DFT results

| crystal | space group | system | method | remark | result | experimental value |
|---|---|---|---|---|---|---|
| Hf2ZrAs | Cmcm | (130) surface | RPBE | on (130), next to Hf and Zr | activation barrier E_a for CO(ads) dissociation calculated with the RPBE functional 0.21 eV; final-state energy E_FS for CO dissociation (adjacent fragments, RPBE) -3.62 eV | - |
| TiAu4 | I4/m | temperature: 1000 | PET-OMat, by classical dynamics at 300 K | - | linear CTE at 300 K (MD, universal potential) 16.2 10⁻⁶/K | - |
| Mg3Pt2Ga | Fd-3m, No. 227 | - | DFT (r2SCAN) | - | degree of elongation of the equilibrium particle shape 1; flatness of the equilibrium crystal shape 1; surface area fraction of the dominant form on the equilibrium crystal shape 40 %; weighted surface energy γ̄ (Wulff shape) 1.203 J/m²; formation energy of a 5 nm nanoparticle -0.607 eV atom⁻¹; sphericity of the Wulff shape 0.96 | - |
| Sb(BF4)F4 | P21/c, No. 14 | - | r²SCAN+rVV10 | - | net magnetization 0.00 Bohr magnetons per atom | - |
| SrSiTeO6 | P312, No. 149 | - | an estimate of Ce³⁺'s light (r²SCAN+U ΔSCF and a learned potential's force constants, scaled to measurement) | - | predicted energy of the 5d–4f luminescence of Ce³⁺ 3.60 eV | - |
| ordered BeTe0.5S0.5 | I-42d, No. 122 | - | r²SCANh | - | mean atomic volume 18.1 Å^3/atom | - |
| SrAu3Zn2 | Cmcm | - | DFT (r2SCAN) | - | bulk modulus 72 GPa | - |
| Zr8N7 | C2/m, No. 12 | - | the RPA on formation and cohesion (on r²SCAN's orbitals) | - | E_coh (RPA) 7.14 eV atom⁻¹ | - |
| Sc2SnO2 | I4/mmm, No. 139 | - | r²SCAN+rVV10 | - | E_form -2.73 eV atom⁻¹ | - |
| BaCu2SnSe4 | Ama2, No. 40 | - | the study of doping limits (r²SCAN+rVV10, against HSE06's band edges) | - | n-type doping limit below the CBM 0.51 eV; p-type dopability limit above the valence band edge 0.20 eV | - |
| Pd5InAs | P4/mmm | (112) surface | RPBE | on (112), nearest to Pd | activation barrier E_a for H2S(ads) dissociation calculated with the RPBE functional 0.16 eV; DFT-RPBE transition state energy for dissociative chemisorption of H2S -0.20 eV; final-state energy E_FS for H2S dissociation (adjacent fragments, RPBE) -0.66 eV | - |
| (211) ScB4 surface | P4/mbm, No. 127 | - | r²SCAN+rVV10 | - | surface energy σ 2.13 J/m² | - |
| Ag8Cd15Al8TaO32 | I-4 | - | DFT (r2SCAN) | - | density 6.19 g/cm^3; energy above the convex hull of competing phases 163 meV per atom; cohesion energy 4.28 eV atom⁻¹; DOS(E_F) 0.06 per eV per atom | - |
| stibnite-type BiSbSe3 | - | interstitial S atom | the study of a defect in HSE06 (with r²SCAN+rVV10's lattice and size correction) | - | donor ionisation energy E_C − E_D calculated with HSE06 1.00 eV; HSE06 defect acceptor level above the VBM 1.23 eV; ionisation energy of the defect's deepest level with respect to the nearer band edge (HSE06) 0.44 eV | - |
| Ba8MgNi7F32 | P1 | - | r²SCAN+U | - | calculated band gap with SOC 4.99 eV | - |
| olivine-type Mg2SiSe4 | - | neutral Se vacancy | r²SCAN+rVV10 | - | vacancy-induced Δμ_tot 0.00 μB | - |
| Zn2P2S6 | C2/m, No. 12 | start: r²SCAN | G0W0 from r²SCAN | - | minimum direct G0W0 band gap (r2SCAN starting point) 3.84 eV; r2SCAN-based G0W0 direct–fundamental gap difference 0.26 eV | - |
| Lu3Al5O12 | Ia-3d | - | DFT (r2SCAN) | - | mean atomic volume 10.5 Å^3/atom | - |
| wolframite-type MnMoO4 | P2/c | - | r²SCAN+U | - | highest zone-centre vibrational wavenumber excluding the longitudinal-optical (LO) shift 831 cm-1 | MnMoO4 (C2/m): highest zone-centre phonon 944 cm⁻¹ (powder, Raman spectroscopy) |
| (103) Gd2Zn surface | I4/mmm, No. 139 | - | DFT (r2SCAN) | - | surface energy σ 0.98 J/m² | - |
| (110) ordered Mg0.25Zn0.75S surface | Pmn21, No. 31 | - | DFT (r2SCAN) | - | ionization energy 6.67 eV | - |
| SrAlGeH | P3m1, No. 156 | - | r²SCAN+rVV10 | - | net magnetization 0.00 Bohr magnetons per atom | - |
| CoHf2N2 | I4/mmm, No. 139 | neutral N vacancy | DFT (r2SCAN) | - | vacancy-induced Δμ_tot 0.92 μB | - |
| Gd4NiTe2 | Pnma, No. 62 | - | DFT (r2SCAN) | - | largest atom-resolved magnetic moment 7.33 μB; magnetic polarization J 1.89 T; abs(P(E_F)) 4 %; energy of the lowest non-ferromagnetic order relative to the ferromagnetic state 5 meV per magnetic atom | - |